Computed values

Task: estimate the r²SCAN result for the (100) surface of SmOCl [P4/nmm] (3.9 Å film).
Answer: conduction band minimum below the vacuum level 5.6 eV

Task: estimate the PBE+D3 result for an ultrathin sheet of 3R-gallium(II) selenide (2L).
Answer: conduction band minimum below the vacuum level 3.9 eV
In the lab, GaSe (phase not stated) shows an electron affinity of 3.35 eV.

Q: What does revPBE+D3(BJ) give for the (11-20) surface plane of AlGa2In2P5 [R3m] (4.0-Å-thick slab)?
A: The conduction band minimum below the vacuum level is 3.6 eV.

Q: What does HSE06 give for the (100) surface plane of Si5C3Ge2 [C2] (15.3-Å-thick slab)?
A: The conduction band minimum below the vacuum level is 4.1 eV.

Q: What does r²SCAN give for the (010) surface of wolframite-type MgWO4 [P2/c] (5.8 Å film)?
A: The conduction band minimum below the vacuum level is 3.0 eV.

Task: estimate the PBE0@PBE result for the (110) surface plane of NaCl-type rubidium bromide (19.4-Å-thick slab).
Answer: conduction band minimum below the vacuum level 1.1 eV

Q: What does GGA-PBEsol give for the (001) surface plane of lead(II) iodide [P4_2/mnm] (11.8-Å-thick slab)?
A: The conduction band minimum below the vacuum level is 4.0 eV.

Task: estimate the HSEsol result for an ultrathin sheet of tungsten disulphide.
Answer: conduction band minimum below the vacuum level 3.6 eV

Task: estimate the MS2 result for an ultrathin sheet of Ge3H (Cl-terminated in place of the outermost H).
Answer: conduction band minimum below the vacuum level 5.5 eV

Task: estimate the WC result for the (100) surface plane of β-gallium(III) oxide (12.1-Å-thick slab).
Answer: conduction band minimum below the vacuum level 5.4 eV
In the lab, the (100) surface of Ga2O3 (C2/m) shows an electron affinity of 4 eV (single crystal, (100) face, photoemission spectroscopy).

Task: estimate the WC result for a (10-10) film of ZnTe (about 11 Å thick, with S for the outermost Te).
Answer: conduction band minimum below the vacuum level 4.1 eV

Task: estimate the HSE06@PBE result for the (100) surface of Pb5S4Se [C2/m] (18.5 Å film).
Answer: conduction band minimum below the vacuum level 3.8 eV

Task: estimate the LDA result for an ultrathin sheet of 3R-molybdenum diselenide (number of layers: 1).
Answer: conduction band minimum below the vacuum level 4.0 eV

Task: estimate the PBE+D3(BJ) result for the (11-20) surface plane of KRbH2 [R-3m] (8.3-Å-thick slab).
Answer: conduction band minimum below the vacuum level 1.0 eV

Q: What does r²SCAN give for an ultrathin sheet of WSTe [P-3m1] (2L)?
A: The conduction band minimum below the vacuum level is 3.1 eV.

Task: estimate the GGA-PBEsol result for the (11-20) surface plane of Al2PAs [R3m] (5.9-Å-thick slab).
Answer: conduction band minimum below the vacuum level 5.2 eV

Task: estimate the PBEsol+D3 result for a sheet of Al2SeS [R3m] (3 layers).
Answer: conduction band minimum below the vacuum level 4.2 eV

Task: estimate the r²SCAN result for the (100) surface plane of HPbOBr [Pnma] (7.3-Å-thick slab).
Answer: conduction band minimum below the vacuum level 3.4 eV

Task: estimate the r²SCAN result for the (010) surface plane of orthorhombic calcium chloride [Pnnm] (16.0-Å-thick slab).
Answer: conduction band minimum below the vacuum level 2.3 eV

Task: estimate the GGA-PBEsol result for the (100) surface plane of Hg2MgTe3 [I-4m2] (9.2-Å-thick slab).
Answer: conduction band minimum below the vacuum level 4.1 eV

Q: What does PBE+D3(BJ) give for an ultrathin sheet of SiSSe [P3m1] (number of layers: 1) (remark: doubtful)?
A: The conduction band minimum below the vacuum level is 5.3 eV.

Task: estimate the PBE+D3(BJ) result for an ultrathin sheet of Bi3SbSe3Te3 [Pm] (2L).
Answer: conduction band minimum below the vacuum level 4.7 eV

Task: estimate the GGA-PBE result for the (010) surface plane of SnPb2Se2Te [Imm2] (9.3-Å-thick slab).
Answer: conduction band minimum below the vacuum level 3.7 eV

Task: estimate the GGA-PBEsol result for the (11-20) surface of CdMgS2 [P3m1] (6.1 Å film).
Answer: conduction band minimum below the vacuum level 3.6 eV

Q: What does vdW-DF give for an ultrathin sheet of PtSnS4 [C2/m] (2L)?
A: The conduction band minimum below the vacuum level is 5.3 eV.

Task: estimate the PBE+D3 result for the (100) surface of Te2Se [C2] (14.4 Å film).
Answer: conduction band minimum below the vacuum level 4.1 eV

Task: estimate the LDA result for the (111) surface plane of fluorite-type barium fluoride (14.5-Å-thick slab).
Answer: conduction band minimum below the vacuum level 1.6 eV

Task: estimate the GGA-PBE result for the (010) surface of CdZn2Se3 [Imm2] (18.7 Å film).
Answer: conduction band minimum below the vacuum level 4.5 eV

Q: What does HSE06@PBE give for the (110) surface plane of 3C-silicon carbide (d_slab = 6.2 Å, hydrogen termination)?
A: The conduction band minimum below the vacuum level is 2.3 eV.

Task: estimate the r2SCAN+D3(BJ) result for the (10-10) surface of SiSn [P63mc] (11.0 Å film, hydrogen-capped).
Answer: conduction band minimum below the vacuum level 3.5 eV

Q: What does PBE+D3(BJ) give for the (11-20) surface of wurtzite ZnS [P63mc] (5.8 Å film)?
A: The conduction band minimum below the vacuum level is 3.5 eV.
As measured, ZnS (zincblende, F-43m) has an electron affinity of 3.9 eV.

Task: estimate the vdW-DF-cx result for a sheet of SnPtS2Se2 [Pm] (1 layer) (remark: doubtful).
Answer: conduction band minimum below the vacuum level 5.1 eV